DFT results

## GeSiO4 (Cmmm), (100) surface, 12.1 Å film
rigid-ion Morse (force field) results
surface energy: 1.97 J/m2

## SrAu2 (P6/mmm), (11-20) surface, 4.8 Å film
r2SCAN+rVV10 results
density of electronic states g(E) within roughly 0.2 eV on either side of the Fermi level: 0.267 states/eV per atom

## B2Al2AsPSb2 (R3m)
MACE-MPA-0 (machine-learned potential) results
bulk elastic modulus: 84 GPa

## cubic gallium antimonide
HSE results
calculated VBM–CBM gap: 0.47 eV
observed: band gap 0.73 eV (298 K)

## monoclinic ZrO2 (P21/c)
GGA-PBEsol results
volume per atom: 11.6 Å3/atom
observed: volume 11.74 Å³/atom (diffraction)

## Be2ZnCdO4 (Pm), neutral Zn-on-Cd antisite, 32-atom cell
GGA-PBEsol results
average nearest-neighbor outward relaxation at the defect site: -0.161 Å
maximum change in position of a host atom: 0.204 Å

## AgInSe2 (P4/nmm)
GGA-PBE results
density of electronic states g(E) within roughly 0.2 eV on either side of the Fermi level: 0.289 states/eV per atom

## Al2PSb(11-20) surface (R3m), 10.3 Å slab
WC results
E_vac − E_VBM: 4.86 eV

## RhRu2 intermetallic (P-3m1), (0001)-oriented surface, 13.2 Å slab
PET-MAD-S 1.6 (machine-learned potential) results
surface energy: 2.86 J/m2

## Ga2S2Te (I41md), Ge substituting for Ga, 1 in 12
MACE-MPA-0 (machine-learned potential) results
energy of substitution: 1.32 eV

## hexagonal chromium disilicide(0001) surface, 12.6 Å slab
r²SCAN results
remark: doubtful
surface energy: 1.99 J/m2

## zirconium tin platinum sulfide Zr2SnPtS8 (C2/m), freestanding sheet, 1 ML
DFT-LDA results
E_vac − E_VBM: 6.54 eV

## BiSnSbTe4, tin-site aluminum in a sheet, 1 out of 4
revPBE results
remark: doubtful: the moment doesn't fit the electron count, so bands are partly filled on this k-mesh
calculated energy gap between occupied and unoccupied states: 0.000 eV

## Mg2SSe (I-4m2), neutral sulfur monovacancy, 32-atom supercell, referenced to the pure elements
MACE-MPA-0 (machine-learned potential) results
formation energy: 4.61 eV

## TaNbCN (R3m), neutral C vacancy, 28-atom cell, from the pure elements
MACE-MPA-0 (machine-learned potential) results
formation energy: 0.68 eV

## potassium hexafluoroplatinate(IV) (P-3m1), (10-10)-oriented surface, 10.2 Å slab
HSE06@PBE results
calculated VBM–CBM gap: 4.67 eV

## magnesium cadmium selenide MgCd4Se5 (R3m), (11-20)-oriented surface, 6.5 Å slab
PBEsol+D3 results
E_vac − E_VBM: 5.69 eV

## wurtzite zinc sulfide(10-10) surface, 13.1 Å slab
GGA-PBE results
calculated lowest direct bandgap: 2.318 eV
observed: bulk ZnS (2H, P63mc): band gap 3.91 eV (2 K, gap at Gamma)

## CoAg (P4/nmm)
GGA-PBEsol results
a-axis lattice constant: 2.721 Å
lattice parameter c: 7.374 Å
mass per unit volume: 10.14 g/cm^3
average nearest-neighbor distance: 2.531 Å
shortest interatomic distance d_min: 2.340 Å

## Ga4Se3S (Cm)
rev-vdW-DF2 results
calculated lowest direct bandgap: 0.849 eV

## Fe2CoNi intermetallic (P4/mmm), (110)-oriented surface, 6.1 Å slab
BLYP results
largest on-site spin moment: 2.853 μ_B

## tantalum molybdenum sulfide TaMoS4 (P-6m2), neutral sulfur monovacancy (next to 3 Ta), 24-atom supercell, referenced to the pure elements
optB88-vdW results
remark: doubtful: it includes the strain energy of another functional's geometry
formation energy: 2.99 eV

## tin, slab model of the (110) surface, ca. 10 Å thick, outermost tin exchanged for indium
MS2 results
remark: doubtful
density of electronic states g(E) within roughly 0.2 eV on either side of the Fermi level: 0.426 states/eV per atom

## Zn3Cd2Se4Te(100) surface (Imm2), 4.2 Å slab
GGA-PBE results
average nearest-neighbor distance: 2.479 Å
separation of the film's two opposite outermost atomic planes: 3.102 Å
shortest interatomic distance d_min: 2.395 Å